- LaMnFeSi2 (I-4m2), neutral Fe vacancy, 25-atom cell: HSE06 density of states within about 0.4 eV of the Fermi level 0.328 states/eV per atom, spin polarisation near the Fermi level -16.93 %, net spin moment of the cell 30.51 μB, largest spin moment on one atom 3.909 μB
- rhombohedral CaTlTeI (R3m), two-dimensional structure, thickness 1 layer: HISS calculated smallest direct gap 3.369 eV
- CaYO2Cl (C2/m), (010) surface, 5.9 Å film: HISS electron affinity 1.2 eV
- Cd3ZnSe3Te (Cm), (010) surface, 10.7 Å film: HISS calculated smallest direct gap 2.597 eV
- monoclinic KFeCr2O8 (C2/m), neutral interstitial iron, 36 atoms per supercell: PBEsol (remark: not the ground state) net spin moment of the cell 17 μB, largest spin moment on one atom 3.499 μB
- SrCu2O3 (Cmmm), Ru substituting for Cu, 1 in 12: MACE-MPA-0 (machine-learned potential) substitution energy 1.0 eV
- monoclinic InGaAl2O6 (C2/c), (001) surface, thickness t = 10.4 Å: r²SCAN electron affinity 4.9 eV
- Mg2Ge2PSb3 (C2): PET-OMat-S (machine-learned potential) bulk modulus 43 GPa
- orthorhombic Sr2ZnAsBi (Cmc21), neutral bismuth vacancy, pure-element reservoirs, 30-atom supercell: PET-OMAD-S (machine-learned potential) defect formation energy 2.4 eV
- monoclinic CsAsH (C2/m), (010) surface, thickness t = 14.1 Å: MS0 (remark: doubtful: it includes the strain energy of another functional's geometry) surface energy 0.4 J/m²
- InBi3Te4 (I4/mmm), (100) surface, 16.0 Å film: BEEF-vdW (remark: doubtful) density of states within about 0.2 eV of the Fermi level 0.526 states/eV per atom
- triclinic Sn2Ge5 (P-1), neutral tin vacancy (next to 3 Ge and 1 Sn), 28-atom cell, Sn-rich growth conditions: PET-OMat-S (machine-learned potential) defect formation energy 1.9 eV
- RuNi4Ga5 (P4/mmm): PBEsol energy of formation -0.4 eV per atom
- monoclinic Sr4GeTeI2 (P2/m), neutral interstitial iodine, 32 atoms per supercell: HSE06 calculated widest gap near the Fermi level 0.809 eV, calculated gap between filled and empty levels 0.000 eV
- trigonal Pd2NiTe6 (P-31m): HSE06 density of states within about 0.4 eV of the Fermi level 0.369 states/eV per atom
- Zr4Zn3Al (P4/mmm), (110) surface, 8.6 Å film: LDA density of states within about 0.2 eV of the Fermi level 0.963 states/eV per atom
- orthorhombic Hf4PtGa3 (Pmm2), neutral gallium vacancy (site 3 of 3), 32 atoms per supercell: r²SCAN density of states within about 0.4 eV of the Fermi level 0.580 states/eV per atom
- Ir5CoAl4 (P4/mmm): PBEsol volume 13 Å³ per atom
- monoclinic ZrMo2O8 (C2/c): HSE06 volume 13 Å³ per atom [measured: volume = 13.00 Å³/atom (diffraction)]
- rhombohedral Al5B2N7 (R3m), carbon replacing nitrogen (site 5 of 7), 3.57% C doping: r²SCAN lattice constant a 2.966 Å, lattice constant c 50.83 Å, mean distance from the doped site to its nearest neighbour 1.519 Å, change in volume per atom 0.679 %
- Ba3SrNi2Bi2O12 (P-4m2): vdW-DF2 calculated band gap 0.0 eV
- orthorhombic K2Pd2CoS4 (Fmmm): PBEsol bulk modulus 28 GPa
- orthorhombic WGe2 (Fmmm): HSE06 density of states within about 0.4 eV of the Fermi level 0.154 states/eV per atom
- monoclinic Ag3Te (C2/m), neutral interstitial tellurium, 32-atom cell, Te-rich growth conditions: PBEsol (remark: doubtful: the cell, or its vacuum, may be too small for this result) defect formation energy 1.8 eV